DFT results

WC run on LaNiSb (P63/mmc), (11-20) facet, slab thickness = 4.4 Å (remark: doubtful: the gap is so narrow that the bands may be crossed or inverted) finished: calculated smallest direct gap = 0.111 eV
HISS run on ZnTe (R-3m), two-dimensional (2D) nanosheet, number of layers: 1 finished: calculated smallest direct gap = 2.210 eV, harmonic average of the effective mass of holes over crystal directions = 0.243 m0 [measured: bulk ZnTe (F-43m): band gap = 2.26 eV (298 K)]
HISS+SOC run on Cu2HgGeS3Te (Cm), (010) facet, slab thickness = 7.9 Å finished: calculated smallest direct gap = 2.465 eV
HSE06 hybrid DFT run on MgZnSe2 (Pmc21), (010) surface, 7.1 Å film finished: calculated smallest direct gap = 3.324 eV
HISS run on ordered AlP0.25As0.25Sb0.5 (P3m1), (11-20) facet, slab thickness = 6.2 Å finished: calculated smallest direct gap = 1.508 eV
HSE06 hybrid DFT run on ordered In0.25Ga0.75P0.25Sb0.75 (P1), (010) facet, slab thickness = 4.3 Å finished: calculated smallest direct gap = 2.010 eV
HSE06 hybrid DFT run on RbSnCl2I (P-1), (110) facet, slab thickness = 13.8 Å finished: calculated smallest direct gap = 3.707 eV
HISS run on ordered GaAs0.6Sb0.4 (I-4m2), (100) facet, slab thickness = 4.1 Å finished: calculated smallest direct gap = 1.802 eV [measured: GaAs0.6Sb0.4 (alloy, F-43m): band gap = 0.95 eV (298 K, E0 transition; flash-evaporated films and bulk samples, optical measurement)]
HSEsol run on K2AuAgO4 (Amm2), (010) facet, slab thickness = 8.6 Å finished: calculated smallest direct gap = 2.379 eV
GW (G0W0@r²SCAN) run on Tl4InBr5 (I4/m), (100) facet, slab thickness = 5.2 Å finished: calculated smallest direct gap = 4.949 eV
HISS run on BaAgBiSe3 (P21/m), (010) facet, slab thickness = 8.5 Å finished: calculated smallest direct gap = 2.358 eV
HSE06 hybrid DFT run on ordered Hg0.2Zn0.8S0.6Se0.4 (Imm2), (100) facet, slab thickness = 3.9 Å finished: calculated smallest direct gap = 2.945 eV
HISS run on TiSiO4 (P21/c), (001) facet, slab thickness = 9.5 Å finished: calculated smallest direct gap = 4.582 eV
vdW-DF-cx run on ullmannite-type IrSbSe (P213), (001) facet, slab thickness = 9.3 Å (remark: doubtful: the gap is so narrow that the bands may be crossed or inverted) finished: calculated smallest direct gap = 0.401 eV
DFT (PBEsol) run on BaMgS2, (001) film, about 9 Å thick (on the ordered crystal's own axes), with Pb for the outermost Ba finished: calculated smallest direct gap = 1.769 eV
GW (G0W0@PBEsol) run on AlB2PAs2 (Imm2), (100) surface, 7.0 Å film finished: calculated smallest direct gap = 1.480 eV
HSE06+D3 run on ZrSn3Se8 (P2/m) finished: calculated smallest direct gap = 0.923 eV
DFT (PBEsol) run on K4H3F (I4/mmm) finished: calculated smallest direct gap = 3.528 eV
r2SCAN meta-GGA run on SrInAlTe4 (P4/nbm) finished: calculated smallest direct gap = 1.426 eV
HSE06+D3 run on Ca2SCl2 (R-3m) finished: calculated smallest direct gap = 5.469 eV
HSE06 hybrid DFT run on YInSnBr6 (P312), (11-20) surface, 3.7 Å film finished: calculated smallest direct gap = 3.260 eV
HISS run on CuAlSSe (Cc) finished: calculated smallest direct gap = 3.279 eV
DFT-LDA run on ordered Hg0.4Zn0.6Te (R3m) (remark: doubtful: the gap is so narrow that the bands may be crossed or inverted) finished: calculated smallest direct gap = 0.085 eV
HISS run on Cd2HgTe3 (Cc), (010) surface, 20.7 Å film finished: calculated smallest direct gap = 1.648 eV
HSE06 hybrid DFT run on Mg2ZnO3 (Cmc21), (110) facet, slab thickness = 9.8 Å finished: calculated smallest direct gap = 4.166 eV
HSEsol+SOC run on HfO2 (Pbcn), (001) facet, slab thickness = 10.4 Å finished: calculated smallest direct gap = 5.132 eV [measured: bulk HfO2 (monoclinic, P21/c): smallest direct gap = 5.61 eV (powder, 300 K, diffuse reflectance)]
HSE12 run on Hf3PtS8 (P2/m), two-dimensional (2D) nanosheet, number of layers: 1 finished: calculated smallest direct gap = 2.410 eV, harmonic average of the effective mass of holes over crystal directions = 0.373 m0
HSEsol+SOC run on ordered PbS0.2Te0.8 (C2/m) finished: calculated smallest direct gap = 0.191 eV
r2SCAN meta-GGA run on AgGaS2 (Pna21), (010) surface, 7.9 Å film finished: calculated smallest direct gap = 2.213 eV [measured: AgGaS2 (Pna21): band gap = 2.7 eV (nanostructure, 295 K, optical absorption)]
HSE06 hybrid DFT run on ZnO (Pbca) finished: calculated smallest direct gap = 2.533 eV [measured: ZnO (P63mc): band gap = 3.2 eV (bulk)]
HSE06 hybrid DFT run on BaCaZnBi2 (Cmc21) finished: calculated smallest direct gap = 0.467 eV
HSEsol run on fluorite-type RaF2, (110) facet, slab thickness = 4.5 Å finished: calculated smallest direct gap = 7.104 eV